Q: What does r2SCANh give for VSbO5 (C2/c)?
A: The cell volume per atom is 14.3 Å³/atom.

Task: estimate the r2SCAN result for orthorhombic GdCd5(010) surface (Cmmm, #65).
Answer: adsorption energy E_ads of H at the r2SCAN level 0.11 eV, adsorption energy E_ads of N at the r2SCAN level 0.00 eV and r2SCAN-calculated ΔΔE_ads(H − N) 0.11 eV

Task: estimate the r2SCAN result for the (103) surface of LaTiN2 (Pmmn).
Answer: surface energy γ 1.35 J/m^2

Task: estimate the r2SCAN+rVV10 result for orthorhombic NaCuHfSe3 (Pnma, #62).
Answer: E_f -1.22 eV atom⁻¹

Q: What does r2SCAN+rVV10 give for orthorhombic BaSm2Te4 (Pnma, #62)?
A: The ρ is 6.16 g/cm^3 and the energy relative to the most stable decomposition products is -19 meV per atom.

Q: What does r2SCAN+rVV10 give for Ba2TmInSe5 (Cmc21) (remark: 4f moments left out)?
A: The total magnetic moment per atom is 0.00 μB/atom.

Q: What does HSE06 give for orthorhombic CdSiAsP (I212121, #24)?
A: The calculated bandgap energy is 1.85 eV.

Q: What does r2SCAN give for monoclinic Sc15SnGe32 (Cm, #8)?
A: The cell volume per atom is 18.7 Å³/atom.

In the lab, ScTe (P63/mmc) shows a volume of 24.71 Å³/atom (293 K, diffraction).
Q: What does r2SCAN+rVV10 give for hexagonal ScTe (P63/mmc, #194)?
A: The cell volume per atom is 25.1 Å³/atom.

Q: What does r2SCAN+rVV10 give for orthorhombic Th5Ge4Se (Immm, #71)?
A: The bulk modulus is 95 GPa.

Task: estimate the r2SCAN+rVV10 result for K3SbTe3 (P213).
Answer: ρ 3.78 g/cm^3, energy relative to the most stable decomposition products -56 meV per atom and cohesive energy (E_coh) 2.80 eV atom⁻¹

Q: What does r2SCAN+rVV10 give for SrCoOSe (P63mc)?
A: The ρ is 5.09 g/cm^3, the energy relative to the most stable decomposition products is 37 meV per atom and the cohesive energy (E_coh) is 4.89 eV atom⁻¹.

Q: What does r2SCAN give for rhombohedral MgSn2O3 (R-3, #148)?
A: The cell volume per atom is 19.9 Å³/atom.

Q: What does r2SCAN+rVV10 give for cubic Ba2ScRuO6 (Fm-3m, #225)?
A: The ρ is 6.43 g/cm^3, the energy relative to the most stable decomposition products is -108 meV per atom and the cohesive energy (E_coh) is 6.07 eV atom⁻¹.

Q: What does an optimally tuned hybrid (PBE-based) give for orthorhombic SrCuScTe3 (Cmcm, #63)?
A: The tuned percentage of short-range HF exchange is 33.2 % and the Wannier function spread (tuning orbital) is 3.09 Å².

Task: estimate the HSE06 result for orthorhombic LaBr2F (Pnma, #62).
Answer: calculated minimum vertical gap between the valence and conduction bands 4.86 eV and calculated band gap including spin-orbit coupling 4.72 eV

Task: estimate the r2SCAN+rVV10 result for YPd4Al8 (I4/mmm).
Answer: total magnetic moment per atom 0.00 μB/atom

Q: What does r2SCAN give for orthorhombic CaB2C6 (Cmmm, #65)?
A: The cell volume per atom is 11.5 Å³/atom.

Task: estimate the optB86b-vdW result for monoclinic ScZrSe6 (Pm, #6).
Answer: total magnetic moment per atom 0.00 μB/atom

Q: What does r2SCAN+rVV10 give for rhombohedral HgInPSe (R3m, #160)?
A: The bulk modulus is 62 GPa.

Q: What does r2SCAN+rVV10 give for ferroelectric orthorhombic ZrO2?
A: The total magnetic moment per atom is 0.00 μB/atom.

Q: What does r2SCAN give for triclinic ordered Hf0.25Ti0.75O2(11-2) surface (P-1, #2) (remark: perhaps lowered by a distortion)?
A: The surface energy γ is 0.98 J/m^2.

Task: estimate the r2SCAN+rVV10 result for cubic SrTiO3(100) surface (Pm-3m, #221).
Answer: surface energy γ 1.59 J/m^2

Q: What does r2SCAN give for monoclinic CaTe3O8 (C2/c, #15)?
A: The position of the hole polaron level relative to the valence band edge is 1.27 eV and the self-trapping energy for holes is 0.412 eV.

Task: estimate the r2SCAN result for orthorhombic LaAuS2 (Pnnm, #58).
Answer: E_f -1.60 eV atom⁻¹

Task: estimate the r2SCAN result for Ti6PdGe (Pm-3) (remark: the magnetic order is undecided).
Answer: total magnetic moment per atom 0.07 μB/atom

Q: What does r2SCAN give for beta-YAl3(01-12) surface (R-3m, #166)?
A: The surface energy γ is 1.26 J/m^2.

Task: estimate the r2SCAN result for tetragonal ScMn2Al5(101) surface (I4/mmm, #139).
Answer: work function Φ 4.40 eV

Q: What does HSE06 give for rhombohedral Sr6CaSn(BO3)6 (R-3, #148)?
A: The calculated minimum vertical gap between the valence and conduction bands is 5.95 eV and the calculated band gap including spin-orbit coupling is 5.88 eV.

When MgMnSi2O6 (kanoite, P21/c) is measured, the density is 3.6 g/cm³ (calculated from X-ray cell, natural Mn1.02Mg0.88Fe0.10).
Q: What does r2SCAN+U give for monoclinic MgMnSi2O6 (C2/c, #15)?
A: The ρ is 3.36 g/cm^3 and the energy relative to the most stable decomposition products is 33 meV per atom.

Task: estimate the r2SCAN, against HSE06's band edges result for Na in an interstitial position in tetragonal Ca3Ta2O8 (I41/a, #88).
Answer: defect donor level below the conduction band edge 1.07 eV and depth ΔE of the deepest defect level from the closer of E_c and E_v 1.07 eV

Q: What does r2SCAN, against HSE06's band edges give for interstitial Se in Y3Ga5O12 (Ia-3d)?
A: The defect donor level below the conduction band edge is 2.69 eV, the acceptor transition level relative to the valence band maximum is 3.93 eV and the depth ΔE of the deepest defect level from the closer of E_c and E_v is 2.66 eV.